Simulation summary

| crystal | symmetry | system | functional | remark | result | experimental value |
|---|---|---|---|---|---|---|
| B20 MnGe | - | +1.5% uniaxial strain parallel to [001] | PBEsol | - | average DOS within approximately ±0.2 eV of the Fermi level 0.653 states/eV per atom; degree of spin polarisation around EF 8.53 %; maximum spin magnetic moment on a single atom 2.011 Bohr magnetons; E_strained − E_unstrained 1.934 meV atom⁻¹; applied uniaxial stress (σ > 0 for tension) 3.438 GPa | MnGe (P213): ordered moment = 1.81 μB (for Mn, in a model of a helix of constant moment, at 1.8 K, by neutron diffraction, on a powder) |
| cubic LaSm3N4 (lanthanum samarium nitride) | Pm-3m | -3.6% uniaxial strain parallel to [110] | r2SCAN | doubtful: the average over energy may be far from the value at the Fermi level itself, and can even change the other way | average DOS within approximately ±0.2 eV of the Fermi level 0.405 states/eV per atom | - |
| trigonal ordered Cd0.875Hg0.125S0.75Se0.25 | P3m1 | - | Stillinger-Weber (force field) | - | shear modulus (VRH average) 36.29 GPa; Young's modulus (Voigt–Reuss–Hill average) 90.39 GPa; single-crystal elastic constant C11 109.7 GPa; single-crystal elastic constant C12 35.32 GPa; single-crystal elastic constant C13 31.82 GPa; single-crystal elastic constant C33 114.9 GPa | - |
| tetragonal Cu3VSe2Te2 | I-4m2 | - | HSE06 | - | density ρ 5.531 g/cm3; mean nearest-neighbour (NN) spacing 2.420 angstrom; unit-cell edge length a 8.223 angstrom; lattice constant c 11.63 angstrom | - |